First-principles data

[rigid-ion Morse (force field)] TiSiO4 (titanium orthosilicate) [No. 65], (010)-plane biaxial strain: +1.6%: lowest zone-center optical phonon frequency (negative if imaginary) = -117.4 1/cm
[MACE-MPA-0 (machine-learned potential)] Hf2SSe3 [No. 5]: E_form = -1.13 eV per atom
[PBE] delta-MoN [P63mc], -0.5% uniaxial strain along [0001]: length of lattice vector a = 5.748 Å, lattice parameter c = 5.638 Å, density ρ = 9.057 g/cm^3, mean nearest-neighbour distance = 2.146 Å, minimum distance from Mo to its nearest neighbors = 2.132 Å, longest Mo–neighbour distance in the first coordination sphere = 2.220 Å [lab value: unstrained MoN (hexagonal): density = 9.2 g/cm³ (298 K); unstrained MoN (hexagonal, P63mc): a = 5.725, c = 5.608 Å (superstructure cell with doubled axes)]
[PET-OMat-S (machine-learned potential)] Ti2VZrSi4 [No. 47]: average volume per atom = 15.2 Å^3/atom
[r2SCAN] LiNbO3-type nickel titanate, (0001)-plane biaxial strain: -2%: average volume per atom = 9.8 Å^3/atom [lab value: unstrained NiTiO3 (R-3): volume = 10.08 Å³/atom (diffraction)]
[PBEsol] SnSi5C6 [No. 146], (0001)-plane biaxial strain: -0.8%: electron band mass = 0.38 m_e
[PW91] Al2GaCaAs [No. 156]: average volume per atom = 22.3 Å^3/atom
[PBEsol] ilmenite-type magnesium metastannate, uniaxial [0001] strain of -0.75%: length of lattice vector a = 5.287 Å, lattice parameter c = 13.99 Å, density ρ = 5.617 g/cm^3, mean nearest-neighbour distance = 2.043 Å, minimum distance from Sn to its nearest neighbors = 2.040 Å, longest Sn–neighbour distance in the first coordination sphere = 2.139 Å [lab value: unstrained MgSnO3 (rhombohedral, R-3): a = 5.234 Å]
[GFN1-xTB (tight binding)] wurtzite aluminum arsenide [No. 186], (10-10)-plane biaxial strain: -2% (remark: without LO-TO splitting): top zone-centre optical mode = 366 1/cm [lab value: unstrained AlAs (zinc blende, F-43m): highest zone-centre phonon = 363 cm⁻¹ (Raman)]
[PBE] wurtzite-stannite CZTS: density ρ = 4.459 g/cm^3, mean nearest-neighbour distance = 2.339 Å, length of lattice vector a = 7.693 Å, cell length b = 6.686 Å, lattice parameter c = 6.363 Å, shortest interatomic distance involving Sn = 2.459 Å [lab value: Cu2ZnSnS4 (kesterite, I-4): density = 4.547 g/cm³ (powder, X-ray density, X-ray diffraction)]
[PBE] GaInCdSe4 [No. 82]: average volume per atom = 28.4 Å^3/atom
[HSE06] ScGa2N3 [No. 156], at the lattice parameters of Ga2AlN3: computed band-gap energy = 3.93 eV